Computed values

InAlAsSb (P3m1) by r2SCAN+D4 => volume per atom 29 Å³/atom
HfVS4 (I-4m2), at 5 GPa by MACE-MPA-0 (machine-learned potential) => volume per atom 19 Å³/atom
HfSnO4 (Cmmm) by PBE => volume per atom 13 Å³/atom
W3MoO12 (P4mm), at 12 GPa by PBEsol => volume per atom 13 Å³/atom
MgSnPbBr6 (P312), at 2 GPa by LDA => volume per atom 29 Å³/atom
Ca2TiSiO6 (P4/mmm), uniaxial [110] strain of +0.5% by LAK => volume per atom 11 Å³/atom [measured: unstrained Ca2TiSiO6 (Fm-3m): volume 10.17 Å³/atom (diffraction)]
TlI (Fm-3m) by revPBE => volume per atom 49 Å³/atom [measured: TlI (Pm-3m): volume 36.99 Å³/atom (diffraction)]
Fe13Si3 (Pm-3m) by SevenNet-0 (machine-learned potential) => volume per atom 11 Å³/atom
InScO3 (P63/mmc), under biaxial strain of +1% in the (0001) plane by PBEsol => volume per atom 13 Å³/atom
SrCa6Si (P4/mmm) by LDA => volume per atom 32 Å³/atom
HfVO4 (P21/c) by PBEsol => volume per atom 11 Å³/atom
Cu2TlTe2 (I4/mmm) by SCAN => volume per atom 24 Å³/atom